formula, space group, case, functional, remark, result, lab value
Cs₂YAgF₆, "Fm-3m, no. 225", -, DFT (PBE), -, volume 20.7 Å³/atom, -
ScCu₃In₂O₆, "C2/m, no. 12", "neutral Inᵢ, periodic cell with 36 atoms", DFT (PBEsol), -, largest shift of a host atom 0.727 Å, -
ordered In₀.₅Ga₀.₅N, "P3m1, no. 156", "neutral Vac_In (site 2 of 3), supercell size: 36 atoms, reference: pure elements", DFT (PBEsol), doubtful: it includes the strain energy of another functional's geometry, defect formation energy 6.58 eV, -
ordered Si₀.₅Ge₀.₁Sn₀.₄, "P1, no. 1", -, PET-OMat-S (machine-learned potential), -, volume 26.3 Å³/atom, -
CuAu₇, "Fm-3m, no. 225", "neutral Nᵢ, 32-atom host supercell, Au-rich regime", DFT (r2SCAN), -, defect formation energy 3.14 eV, -
ordered Sn₀.₅Ge₀.₅S₀.₅Se₀.₅, "R3m, no. 160", "(11-20) face, slab thickness = 8.0 Å", HSE06@PBE, -, theoretical band gap 1.38 eV, -
K₃TaNb₂O₉, "Amm2, no. 38", "neutral Vac_K (site 1 of 2), supercell size: 30 atoms, reference: pure elements", SevenNet-l3i5 (machine-learned potential), -, defect formation energy 4.06 eV, -
CaGa₂, "P6₃/mmc, no. 194", -, DFT (r2SCAN), -, density of states within about 0.2 eV of the Fermi level 0.100 states/eV per atom, -
SnSi₂CGe₂, "Imm2, no. 44", "(0 1 0) face, slab thickness = 5.8 Å", DFT (PBEsol), -, mean distance to the nearest neighbour 2.234 Å; distance between the film's outermost nuclei 4.809 Å; shortest distance between two atoms 1.910 Å, -
ThGeTe, "I4/mmm, no. 139", "(1 0 0) face, slab thickness = 4.2 Å", DFT (PBEsol), "doubtful: the cells may differ in a second way, such as a distortion that only some of them made, so their differences needn't come from the stated change", work function 4.74 eV, -
Sn₃PbSe₂Te₂, "I4/mmm, no. 139", -, DFT (LDA), doubtful, shear modulus (Hill average) 30.26 GPa; Young's modulus (Hill average) 76.12 GPa; Poisson's ratio (Hill average) 0.258; longitudinal speed of sound in a polycrystal 3.602 km/s; transverse speed of sound in a polycrystal 2.057 km/s; elastic Debye temperature 223.2 K, -
TiWO5, Pmn21, "(100) surface, 3.8 Å film", MACE-MPA-0 (machine-learned potential), -, surface energy 0.43 J/m2, -
B2Te5, I4/m, "(100) surface, 7.6 Å film", DFT (r2SCAN), -, surface energy 0.20 J/m2, -
KRbSn₂O₃, "R-3m, no. 166", -, MACE-MPA-0 (machine-learned potential), -, elastic constant C44 9.77 GPa; highest zone-centre vibration of the computed cell 590.4 cm⁻¹; Poisson's ratio (Hill average) 0.195; longitudinal speed of sound in a polycrystal 3.269 km/s; transverse speed of sound in a polycrystal 2.012 km/s; elastic Debye temperature 227.5 K, -
MnP-type platinum monogermanide, "Pnma, no. 62", "(0 0 1) face, slab thickness = 9.3 Å", PET-OMAD-S (machine-learned potential), -, surface energy 1.28 J/m2, -
Sn₃ZnO₄, "I4mm, no. 107", "two-dimensional structure, 2-layer", PBE+D3(BJ), -, cleavage energy 0.49 J/m2, -
InSbSTe2, R3m, -, PET-OMat-S+D3(BJ) (machine-learned potential), -, energy of formation -0.23 eV/atom, -
germanium (Ge), -, "neutral Cuᵢ, supercell size: 32 atoms, reference: pure elements", MACE-MPA-0 (machine-learned potential), -, defect formation energy 1.60 eV, -
SiGe5C6, P31m, -, GLLB-SC, -, hole mass (harmonic mean over directions) 0.503 m_e, -
HfRe₂, "P6₃/mmc, no. 194", -, DFT (r2SCAN), -, lattice constant a 5.249 Å; lattice constant c 8.601 Å, "a = 5.239, c = 8.584 Å"
silica (SiO₂), "P3₁21, no. 152", "neutral Vac_O, periodic cell with 27 atoms", DFT (LDA), -, mean outward shift of the defect site's first shell of neighbours -0.311 Å; largest shift of a host atom 0.669 Å, -
TiCoSi₄, "Amm2, no. 38", -, MACE-MPA-0 (machine-learned potential), -, energy of formation -0.27 eV/atom, -
ordered ZrGe₀.₅Si₁.₅N₄, "Pm, no. 6", -, DFT (LDA), doubtful, mean electron mass 1.55 m_e, -
ordered Zr₀.₅Ti₀.₅Si₂, "Amm2, no. 38", "(0 1 0) face, slab thickness = 5.4 Å", DFT (PBEsol), -, work function 4.44 eV, -